Computed values

Crystal; Space group; Case; Theory; Calculated bandgap [eV]; measured
MgCuPBr; R3m; on the lattice of MgCuPCl; DFT (LDA); 0.00; -
TiSiO₄; Cmmm, No. 65; +1.5% biaxial strain in the (010) plane, other dimensions held; DFT (LDA); 0.91; -
ZrCd₂; I4/mmm, No. 139; -; revTPSS; 0.00; -
HfZrTe₂Se₂; -; two-dimensional crystal, +1.6% biaxial strain in its plane; DFT-HSE06; 0.42; -
ordered Mg₀.₅Zn₀.₅Se; P3m1, No. 156; -; GW (G0W0 from PBE); 2.70; -
AlPS4; P-42c; +3% biaxial strain in the (001) plane, other dimensions held; GW (G0W0 from PBE); 4.22; -
SnO₂; Fddd, No. 70; -; DFT-r2SCAN; 2.66; SnO2 (P42/mnm): band gap = 3.7 eV (n-type)
ordered W₀.₅Mo₀.₅Se₂; P3̄m1, No. 164; on the lattice of WMoS4; HSE06@PBE; 0.96; W0.5Mo0.5Se2 (monolayer, P63/mmc): optical gap = 1.57 eV (monolayer, 300 K, photoluminescence)